We ran SCAN+rVV10 on monoclinic SrCaAs₄O₈ (space group Cm) and found that its 50th-percentile optical transition energy is 8.014 eV.

When Ca2Ag7AuP4 (space group Pm) (-1.2% biaxial strain in the (001) plane) is calculated with LDA, the mean density of states in a window of roughly ±0.4 eV centred on E_F is 0.184 states/eV per atom.

When LaYAl2O6 (space group Pmma) (Pmma order with 67% unlike pairs) is calculated with r²SCAN, the ρ_calc is 5.967 g/cm^3, the mean nearest-neighbor separation is 1.982 Å, the a-axis lattice constant is 7.467 Å, the cell length b is 5.289 Å and the c is 5.324 Å.

When orthorhombic K₂TlBr₃ (space group Immm) is calculated with RS-DDH, the calculated energy gap is 5.5 eV.

We ran r²SCAN on H4MnO2Cl2 (space group C2/m) (-3% uniaxial strain along [001]) (remark: not the ground state) and found that its mean atomic volume is 13 Å3/atom. Measurements on unstrained H4MnO2Cl2 (C2/m) find a volume of 13.22 Å³/atom (diffraction).

When orthorhombic ZrPtSb (space group Pnma) is calculated with r²SCAN (remark: doubtful: it relaxed to a cell whose proportions differ from the given one's by over 8%), the mean atomic volume is 20 Å3/atom.

We ran r²SCAN on trigonal MgInCoCl₆ (space group P312) and found that its enthalpy of formation is -1.3 eV atom⁻¹.

We ran r²SCAN on Y2FeC (space group Immm) (+0.5% biaxial strain in the (001) plane) and found that its net magnetic moment μ is 0.4 μ_B/atom.

We ran HSE on monoclinic KBe₂F₅ (space group C2) (+0.5% axial strain in the [001] direction) and found that its mean atomic volume is 14 Å3/atom.

We ran r²SCAN on trigonal HfTi₂C₂ (space group P3m1) (at 2.5 GPa) and found that its mean atomic volume is 13 Å3/atom.

When orthorhombic Hf₂Ti₂In (space group Pmmm) (under biaxial strain of -2% in the (001) plane) is calculated with HLE17, the mean density of states in a window of roughly ±0.2 eV centred on E_F is 1.519 states/eV per atom.

We ran r²SCAN on rhombohedral BaCa₂Sc₄O₉ (space group R-3m) and found that its m_e* is 0.69 m_e.